DFT results

Compound, Symmetry, expt., Functional, Volume [Å³ per atom]
Al5 B3 Mo3 Ru1, Cmcm, -, r2SCAN, 12.1
S8 Ta3 W1, Imm2, -, vdW-DF-cx, 18.4
Co8 Pt1, I4/mmm, -, r2SCAN, 11.4
LiRu2Os3B9, P-62m, -, r2SCAN, 9.6
Al1 Cu1 Ge2 P4, I-4, -, r2SCAN, 19.4
Ag3 Be1 Cu1 S1 Se7 Si2 Zn1, P1, -, r2SCANh, 22.0
pyrite-type nickel diselenide, -, volume = 17.65 Å³/atom (diffraction), r2SCAN, 18.3
La4Ir6O19, I23, -, r2SCAN, 12.8
Al2 Ge1 Se1, I-42d, -, HSE06, 23.8
Co2 Cu2 Hf3 Sb4, Cmm2, -, r2SCAN, 20.1
Ti3O5 (trititanium pentaoxide), C2/m, volume = 10.93 Å³/atom (diffraction), r2SCAN, 10.7
B4 Sc1 W1, Pbam, -, r2SCAN, 9.9
As1 Cd1 Ge1 P1, I2_12_12_1, -, HSE06, 23.8
Cd1 Cu1 S4 Si1 Tl1, P3_1, -, r2SCAN, 22.3
Bi4Ti3O12 (BIT), Aea2, Bi4Ti3O12 (Fmmm): volume = 12.97 Å³/atom (diffraction), HSE06, 13.0
monoclinic dysprosium(III) oxide, C2/m, Dy2O3 (Ia-3): volume = 15.01 Å³/atom (diffraction), r2SCAN, 13.7
Ag3 Li1 Mg3 Pt1, R-3m, -, r2SCAN+rVV10, 16.5
Bi1 Pb1 Se3, R3m, -, r2SCAN+rVV10, 28.2
Ba2 O7 Zn5, Pmn2_1, -, r2SCAN, 13.7
Ba2NiO4, I4/mmm, -, r2SCAN, 14.6
Be2 Li2 S3, R-3m, -, HSE06+D3, 14.5
Ag1 Sc1 Se2, Fd-3m, -, r2SCAN, 22.0
K4 Pr2 S5 Se2, P2, -, r2SCAN, 29.1
Hg2 Se5 Zn3, P2_1, -, r2SCAN+rVV10, 24.8